Q: What does GGA-PBEsol give for Al5Mo (space group R-3c)?
A: The volume per atom is 15 Å3/atom.
Experimentally, it has a volume of 15.47 Å³/atom (diffraction).

Q: What does SevenNet-0 (machine-learned potential) give for Sn2GeSi (space group Pmm2) (remark: doubtful: it relaxed to a cell whose proportions differ from the given one's by over 8%)?
A: The volume per atom is 28 Å3/atom.

Task: estimate the GGA-PBE result for AlW2Ti2C3 (space group P3m1) (under uniaxial strain of +1% in the [0001] direction).
Answer: volume per atom 12 Å3/atom

Q: What does SevenNet-l3i5+D3(BJ) (machine-learned potential) give for K4SrSe2F2 (space group P4/mmm) (-1.2% uniaxial strain along [001])?
A: The volume per atom is 38 Å3/atom.

Task: estimate the GGA-PBEsol result for TiHfSr2O6 (space group Pmm2) (under biaxial strain of -1.5% in the (100) plane).
Answer: volume per atom 13 Å3/atom

Task: estimate the MACE-MPA-0 (machine-learned potential) result for AlAg2Li (space group P4/mmm) (under biaxial strain of +1% in the (001) plane).
Answer: volume per atom 16 Å3/atom
As measured, unstrained AlAg2Li (Fm-3m) has a volume of 15.74 Å³/atom (diffraction).

Q: What does PBE+D3 give for Ga4Te3Se (space group P3m1) (+3% uniaxial strain along [0001])?
A: The volume per atom is 30 Å3/atom.

Q: What does GGA-PBE give for AlGa3InY3N8 (space group Pm) (under uniaxial strain of +3% in the [001] direction)?
A: The volume per atom is 15 Å3/atom.

Q: What does r²SCAN give for SnGeSiTe6 (space group Cc)?
A: The volume per atom is 34 Å3/atom.

Q: What does rigid-ion Morse (force field) give for Al2CoO4 spinel (under biaxial strain of +3.6% in the (001) plane)?
A: The volume per atom is 10 Å3/atom.

Task: estimate the GGA-PBEsol result for Si2GeSn (space group P3m1) (under uniaxial strain of -1.5% in the [1-100] direction).
Answer: volume per atom 24 Å3/atom

Task: estimate the LDA result for cubic Ag2O (space group Pn-3m).
Answer: volume per atom 17 Å3/atom
As measured, Ag2O (Pn-3m) has a volume of 17.98 Å³/atom (diffraction).

Q: What does GGA-PBE give for ε-FeSi-type NiSi?
A: The volume per atom is 12 Å3/atom.
Experiment gives NiSi (Pnma) a volume of 12.09 Å³/atom (diffraction).

Task: estimate the LDA result for zinc-blende GaN (space group F-43m).
Answer: volume per atom 11 Å3/atom
In experiments on GaN (P63mc), the volume is 11.52 Å³/atom (diffraction).

Q: What does GGA-PBE give for tetragonal TiBaO3 (space group P4mm) (under biaxial strain of +1% in the (001) plane)?
A: The volume per atom is 13 Å3/atom.
In the lab, unstrained TiBaO3 (P4mm) shows a volume of 12.86 Å³/atom (diffraction).

Task: estimate the GGA-PBEsol result for cubic perovskite ZrSrO3.
Answer: volume per atom 14 Å3/atom
In experiments on ZrSrO3 (Pnma), the volume is 13.79 Å³/atom (diffraction).

Task: estimate the LDA result for GaNaF4 (space group R-3m).
Answer: volume per atom 11 Å3/atom

Q: What does PET-OMat-S (machine-learned potential) give for GaInN2 (space group Cm) (under uniaxial strain of +1.5% in the [001] direction)?
A: The volume per atom is 14 Å3/atom.

Task: estimate the PET-OMat-S (machine-learned potential) result for Ba2LaCo3O7 (space group Pmmm).
Answer: volume per atom 14 Å3/atom

Q: What does GGA-PBE give for halite (NaCl)?
A: The volume per atom is 23 Å3/atom.
Experimentally, NaCl (Fm-3m) has a volume of 22.43 Å³/atom (298 K, diffraction).

Q: What does GGA-PBEsol give for Co2PBr (space group P-6m2) (-1.5% biaxial strain in the (0001) plane)?
A: The volume per atom is 14 Å3/atom.

Task: estimate the WC result for SnSb (space group P4/mmm).
Answer: volume per atom 29 Å3/atom
Experiment gives SnSb (Fm-3m) a volume of 28.79 Å³/atom (diffraction).

Task: estimate the GGA-PBE result for BaCaLuAsO6 (space group F-43m).
Answer: volume per atom 13 Å3/atom

Q: What does MACE-MPA-0 (machine-learned potential) give for Hg2PbSTe2 (space group P3m1)?
A: The volume per atom is 37 Å3/atom.

Q: What does RPBE give for Ni3PtGe4 (space group P4/mmm) (15 GPa)?
A: The volume per atom is 13 Å3/atom.

Q: What does GFN1-xTB (tight binding) give for SiSn (space group R-3m)?
A: The volume per atom is 26 Å3/atom.

Task: estimate the PET-MAD-S 1.6 (machine-learned potential) result for MgZnO2 (space group Pmn21) (-2.4% uniaxial strain along [001]).
Answer: volume per atom 12 Å3/atom

Task: estimate the PW91 result for YNi2Si2 (space group I4/mmm).
Answer: volume per atom 15 Å3/atom
Experiment gives YNi2Si2 (I4/mmm) a volume of 14.97 Å³/atom (diffraction).

Q: What does PET-OMat-S+D3(BJ) (machine-learned potential) give for Se (space group P3121)?
A: The volume per atom is 25 Å3/atom.
Measurements on it find a volume of 26.10 Å³/atom (diffraction).

Task: estimate the GGA-PBEsol result for Cd (space group Fm-3m) (remark: doubtful).
Answer: volume per atom 21 Å3/atom
In the lab, Cd (P63/mmc) shows a volume of 21.59 Å³/atom (diffraction).

Task: estimate the GGA-PBE result for AlGaP2 (space group P3m1) (P3m1-type order, 12% pairs of dissimilar atoms).
Answer: volume per atom 21 Å3/atom

Q: What does SevenNet-0+D3(BJ) (machine-learned potential) give for Ga3Rb (space group I-4m2)?
A: The volume per atom is 25 Å3/atom.